DFT results

CoNiB (010) surface [Ima2], t_film = 7.4 Å by DFT-PBEsol -> mean nearest-neighbour distance 1.993 Å, vertical distance between the film's topmost and bottommost nuclei 6.397 Å, minimum distance between any two atoms 1.914 Å
AgCuNiSn [F-43m], Sb substituting for Sn, 1 in 8 by DFT-PBEsol -> lattice parameter a 6.169 Å, mean distance between the dopant and its 8 nearest neighbours 2.657 Å, ΔV_atom/V_atom 0.228 %
sillimanite (Al2SiO5) [Pnma], F substituting for O (next to 1 Si), 1 in 20 by DFT-PBEsol -> substitutional energy 3.65 eV
NaFeAs (100) surface [P4/nmm], t_film = 9.8 Å by r²SCAN+rVV10 (remark: doubtful: it includes the strain energy of another functional's geometry) -> specific surface energy 1.27 J/m^2
SnTe2 [Pa-3], substitutional bromine on the tellurium site (Br_Te), 1 of 16 replaced by DFT-PBEsol -> substitutional energy -1.22 eV
Sc8AlInN10 [P-1] by DFT (LDA) -> CBM effective mass 0.32 m_e
OsO3 [Pm-3m], substitutional nitrogen on the oxygen site (N_O), 1 of 24 replaced by SevenNet-0 (machine-learned potential) -> substitutional energy 2.92 eV
GeSi2 [P1] by GFN1-xTB (tight binding) -> calculated maximum gap around the Fermi energy 0.347 eV, calculated energy of the lowest unoccupied state relative to the highest occupied state 0.347 eV
TaC, (001) film, thickness ~11 Å, V replacing the outermost Ta atoms by DFT-PBEsol -> mean nearest-neighbour distance 2.103 Å, vertical distance between the top and bottom atoms 8.796 Å, distance from a substituent to the closest unsubstituted atom of the slab 1.983 Å
rock-salt ZnO (110) surface [Fm-3m], t_film = 9.0 Å by PBEsol+D3(BJ) (remark: doubtful: the gap is so narrow that the bands may be crossed or inverted) -> calculated bandgap 0.10 eV; vs measured: bulk ZnO (phase not stated): band gap = 3.37 eV (direct, bulk, approximate)
diamond cubic Si [Fd-3m], (111) surface, 12.6 Å film, hydrogen-capped by DFT-PBE -> E_surf with the bulk solid and H2 molecules as reference states 0.093 J/m^2
HfZr4C2N3 [Cm], neutral H interstitial, 30-atom cell, from the pure elements by PET-OMAD-S (machine-learned potential) -> defect formation energy 1.02 eV
Li2AgCd, (110) film, thickness ~9 Å, Cu replacing the outermost Ag atoms by DFT-PBEsol -> WF 3.71 eV
rock-salt NaBr (110) surface, t_film = 6.3 Å by DFT-HSE06 -> calculated direct band gap 4.583 eV; vs measured: bulk NaBr (NaCl structure, Fm-3m): band gap = 7.5 eV
Fe2Co2PtNi [P4/mmm] by EAM (force field) (remark: without LO-TO splitting) -> highest optical phonon frequency at Γ 285 cm^-1
HfTiS4 [Pc] by DFT-PBE -> softest optical mode frequency at q = 0 (negative if unstable) 74.07 cm^-1
In2GaAlN4 [Pm] by DFT-PBE -> calculated bandgap 0.57 eV
SrCdGeTe4, (100) film, about 13 Å thick, orientation given in the ordered crystal's axes, with sulfur in place of the outermost tellurium by HSE06@PBE -> calculated direct band gap 1.338 eV
FeSi-type CoSi by HSEsol -> calculated bandgap 0.00 eV
cristobalite SiO2 (101) surface [P4_12_12], t_film = 8.0 Å by non-SCC DFTB (tight binding) -> specific surface energy 1.12 J/m^2; vs measured: SiO2 (phase not stated): mean surface energy = 0.307 J/m² (silica)
Ta3Nb3V2N8 [P3m1], substitutional boron on the nitrogen site (B_N) (site 7 of 8), 4.17% B-doped by DFT-PBEsol -> electronic DOS in a window of about ±0.4 eV centered on the Fermi energy 0.225 states/eV per atom
CuInF4 [Cmmm] by DFT-r2SCAN -> total magnetic moment per atom 0.03 μB/atom
MgSiO3 (001) surface [Pnma], t_film = 4.8 Å by DFT-PBE -> specific surface energy 1.08 J/m^2
SrFe2As2 [I4/mmm], neutral arsenic-on-iron antisite defect (As_Fe), periodic cell with 25 atoms by DFT-PBEsol -> electronic DOS in a window of about ±0.4 eV centered on the Fermi energy 0.804 states/eV per atom, electron spin polarization in an energy window around E_F -8.61 %, net spin magnetization integrated over the cell 1.952 Bohr magnetons, highest spin moment of any atom 0.867 Bohr magnetons
MoO3 [P6/mmm] by DFT-r2SCAN -> mean atomic volume 14.9 Å³/atom; vs measured: MoO3 (Pnma): volume = 12.68 Å³/atom (293 K, diffraction)
InAlGa2O6 [R3] by DFT-PBE -> G_VRH 81.54 GPa, Young's modulus E in the Hill approximation 213.5 GPa, elastic constant C11 334.8 GPa, elastic constant C12 153.4 GPa, elastic constant C13 104.8 GPa, elastic constant C33 295.9 GPa
SnSi4C5 [Cm] by DFT-PBE -> mean atomic volume 11.5 Å³/atom
Sc [Fm-3m], Ta substituting for Sc, 1 in 27 by DFT-PBE (remark: doubtful: it includes the strain energy of another functional's geometry) -> substitutional energy 0.42 eV
orthorhombic SnSe [Pnma], sheet, number of layers: 1 by r²SCAN+rVV10 -> IP 4.62 eV; vs measured: SnSe (orthorhombic (GeS-type, Pnma)): ionisation energy = 4.92 eV ((100) face, XPS secondary cut-off)
GeSiO4 [C222_1] by r²SCAN+D3(BJ)-ATM -> calculated bandgap 5.20 eV
LaNi2P2 (100) surface [I4/mmm], t_film = 7.9 Å by DFT-r2SCAN -> specific surface energy 1.23 J/m^2
MgB2TiO6 [R-3], Al substituting for Ti, 1 in 4 by MACE-MPA-0 (machine-learned potential) -> substitutional energy 1.22 eV